First-principles data

- MnFeNi₄Pd₂ in P-4m2, No. 115: RPBE density of states within about 0.2 eV of the Fermi level 0.694 states/eV per atom, spin polarisation near the Fermi level -47.80 %, largest spin moment on one atom 3.640 μB
- PdAs₂O₆ (palladium metaarsenate) in P-31m, No. 162: PBE density of states within about 0.2 eV of the Fermi level 0.434 states/eV per atom
- Ba₂RuNbO₆ in P4/mmm, No. 123, under biaxial strain of +2.4% in the (110) plane: PBE density of states within about 0.2 eV of the Fermi level 0.258 states/eV per atom, energy relative to the unstrained cell 13.13 meV/atom, mean in-plane stress, positive in tension 6.462 GPa
- L12 Ni₃Fe: PBE density of states within about 0.2 eV of the Fermi level 0.766 states/eV per atom, spin polarisation near the Fermi level -60.83 %, shear modulus (Hill average) 96.51 GPa, Young's modulus (Hill average) 248.6 GPa, elastic constant C11 275.2 GPa, elastic constant C12 155.4 GPa [experimental value: C11 = 246 GPa (298 K), C12 = 148 GPa (298 K)]
- MnCo in P-6m2, on the lattice of TiCo: optB88-vdW density of states within about 0.2 eV of the Fermi level 1.399 states/eV per atom, mean Fermi velocity 2.311 10⁵ m/s, spin polarisation near the Fermi level 2.65 %, largest spin moment on one atom 3.158 μB
- B2 HfOs, under biaxial strain of +1% in the (111) plane: rev-vdW-DF2 density of states within about 0.2 eV of the Fermi level 0.139 states/eV per atom, energy relative to the unstrained cell 4.245 meV/atom, mean in-plane stress, positive in tension 4.025 GPa
- Si₂CGe in R3m, No. 160, under biaxial strain of -1.6% in the (0001) plane: PBE density of states within about 0.2 eV of the Fermi level 0.227 states/eV per atom, mean in-plane stress, positive in tension -0.736 GPa
- Fe₇Co in P2/m, No. 10, under biaxial strain of +0.8% in the (100) plane: PBE density of states within about 0.2 eV of the Fermi level 0.767 states/eV per atom, spin polarisation near the Fermi level 26.84 %, largest spin moment on one atom 2.471 μB, energy relative to the unstrained cell 1.231 meV/atom, mean in-plane stress, positive in tension 2.720 GPa
- WSO₆ in P4/mmm, No. 123: PBE density of states within about 0.2 eV of the Fermi level 0.524 states/eV per atom
- Ti₅C₂N₃ in I4/mmm, No. 139, uniaxial strain ε = +1.5% along [001]: PBE density of states within about 0.2 eV of the Fermi level 0.358 states/eV per atom, energy relative to the unstrained cell 3.221 meV/atom, uniaxial stress, positive in tension 7.044 GPa
- In₃AuSn in Cm, No. 8, under biaxial strain of +1.2% in the (001) plane: PBEsol density of states within about 0.2 eV of the Fermi level 0.380 states/eV per atom, mean in-plane stress, positive in tension 1.148 GPa
- NbSnS₄ in P-6m2, No. 187: optB88-vdW density of states within about 0.2 eV of the Fermi level 0.597 states/eV per atom
- SrSnS₃ in Amm2, No. 38: TPSS density of states within about 0.2 eV of the Fermi level 0.232 states/eV per atom
- Pd (palladium) in Fm-3m, No. 225: PBE density of states within about 0.2 eV of the Fermi level 2.110 states/eV per atom, mean Fermi velocity 2.949 10⁵ m/s, shear modulus (Hill average) 39.67 GPa, Young's modulus (Hill average) 110.4 GPa, elastic constant C11 193.7 GPa, elastic constant C12 156.8 GPa [experimental value: shear modulus = 48 GPa (fcc, 293 K), Young's modulus = 117 GPa (fcc), C11 = 227 GPa (cubic, single crystal, 298 K, adiabatic), C12 = 176.1 GPa (0 K, low-temperature limit)]
- Ti2SiGe in Pmmm, -1% uniaxial strain along [001]: LDA density of states within about 0.2 eV of the Fermi level 0.569 states/eV per atom, energy relative to the unstrained cell 0.535 meV/atom, uniaxial stress, positive in tension -0.862 GPa
- PdAuSn₈ in C222, No. 21, under biaxial strain of +3% in the (100) plane: PBEsol (remark: doubtful) density of states within about 0.2 eV of the Fermi level 0.426 states/eV per atom
- Sr₂TiNbO₆ in P4/mmm, No. 123: r²SCAN density of states within about 0.2 eV of the Fermi level 0.196 states/eV per atom
- Pb₂BiNbO₆ in P4/mmm, No. 123: PBE density of states within about 0.2 eV of the Fermi level 0.201 states/eV per atom
- Ru4SiPd in P-6m2: r²SCAN density of states within about 0.2 eV of the Fermi level 0.861 states/eV per atom, spin polarisation near the Fermi level -24.61 %, largest spin moment on one atom 1.084 μB
- Zn3Sb2P4 in P-43m: r²SCAN+rVV10 (remark: doubtful) density of states within about 0.2 eV of the Fermi level 0.177 states/eV per atom
- PbGe in P6₃/mmc, No. 194: r²SCAN density of states within about 0.2 eV of the Fermi level 0.555 states/eV per atom, mean Fermi velocity 10.25 10⁵ m/s, energy relative to the I-4m2 structure 13.27 meV/atom
- LiCuAl2 in P-3m1: PBEsol density of states within about 0.2 eV of the Fermi level 0.284 states/eV per atom, mean Fermi velocity 9.271 10⁵ m/s
- TaNbN in P4/nmm, No. 129, under biaxial strain of +2% in the (110) plane: PBEsol density of states within about 0.2 eV of the Fermi level 0.613 states/eV per atom, energy relative to the unstrained cell 14.75 meV/atom, mean in-plane stress, positive in tension 8.683 GPa
- CsCl-type LiAu in Pm-3m: r²SCAN density of states within about 0.2 eV of the Fermi level 0.226 states/eV per atom